Simulation summary

Formula & Space group & Case & Functional & Atomic volume [A^3/atom] & experiment \\
\hline
LaBiSbI$_{3}$ & No. 143 & - & r²SCAN+rVV10 & 47.1 & - \\
BaAl$_{2}$O(BO$_{3}$)$_{2}$ & No. 11 & - & r2SCAN & 12.9 & - \\
Tb2Tc3Ga & P63/mmc & - & r2SCAN & 18.3 & - \\
SrIr$_{2}$P$_{2}$ & No. 62 & - & r²SCAN+rVV10 & 16.8 & - \\
Pb$_{3}$Ge$_{2}$O$_{10}$ & No. 12 & - & r2SCAN & 12.0 & - \\
HgCd$_{2}$SeS$_{2}$ & No. 36 & - & r²SCAN+rVV10 & 26.3 & - \\
SbI$_{3}$Br$_{2}$Cl$_{6}$ & No. 2 & - & rev-vdW-DF2 & 32.9 & - \\
BaNdFeO$_{4}$ & No. 62 & - & r²SCAN+U & 14.5 & - \\
Tl$_{2}$Nb$_{4}$O$_{11}$ & No. 15 & - & r²SCAN+rVV10 & 13.7 & - \\
Sc$_{2}$Ti$_{6}$TaN$_{9}$ & No. 162 & - & r2SCAN & 9.9 & - \\
SrCa$_{2}$Al$_{2}$N$_{4}$ & No. 5 & - & r2SCAN & 13.9 & - \\
LaYSe$_{3}$ & No. 62 & spin polarisation off & r²SCAN+rVV10 & 26.1 & - \\
ZnNiBr4 & Cmcm & - & r²SCAN+rVV10 & 24.4 & - \\
HgSnSCl$_{2}$ & No. 63 & - & r2SCAN & 25.5 & - \\
BaTi$_{30}$Mo$_{6}$N$_{39}$ & No. 162 & - & r2SCAN & 10.2 & - \\
CuCo$_{4}$Pd$_{2}$Te$_{12}$ & No. 5 & - & r²SCAN+rVV10 & 22.6 & - \\
yttrium orthoaluminate (YAlO$_{3}$) & No. 62 & - & r2SCAN & 10.2 & YAlO3 (P63/mmc): volume 12.34 Å³/atom (diffraction) \\
Zn$_{2}$ScAlO$_{5}$ & No. 194 & - & r2SCAN & 11.0 & - \\
Ga$_{14}$Se$_{19}$ & No. 5 & - & r²SCAN+rVV10 & 25.0 & - \\
Mg$_{5}$Tl$_{2}$In$_{12}$Si$_{5}$Sb$_{4}$P$_{20}$ & No. 121 & - & r2SCAN & 25.5 & - \\
Ti$_{6}$PoS$_{14}$ & No. 148 & - & HSE06+D3 & 20.9 & - \\
Ni$_{3}$IrO$_{6}$ & No. 146 & - & r2SCAN & 9.7 & - \\
dicobalt boride (Co$_{2}$B) & No. 140 & - & r2SCAN & 8.6 & volume 8.85 Å³/atom (diffraction) \\
Bi$_{4}$SbS$_{7}$ & No. 8 & - & r²SCAN+rVV10 & 25.4 & - \\
Zr$_{2}$Re$_{7}$N$_{14}$ & No. 63 & - & r2SCAN & 11.5 & - \\
gallium(II) sulfide (GaS) & No. 166 & - & r²SCAN+rVV10 & 21.6 & GaS (P63/mmc): volume 21.57 Å³/atom (diffraction) \\
Ta$_{4}$N$_{3}$ & No. 166 & - & r2SCAN & 11.8 & - \\
Ta$_{5}$Ni$_{6}$Sn$_{6}$ & No. 8 & - & r2SCAN & 18.3 & - \\
FeAuO$_{3}$ & No. 62 & - & r²SCAN+U & 11.6 & - \\
LiTa$_{6}$Nb$_{12}$C$_{15}$S$_{6}$ & No. 157 & - & r2SCAN & 13.0 & - \\
Cu$_{6}$Ge & No. 166 & - & r2SCAN & 12.0 & - \\
Li$_{4}$MgPd$_{4}$Cu & No. 65 & - & PBEsol & 13.8 & - \\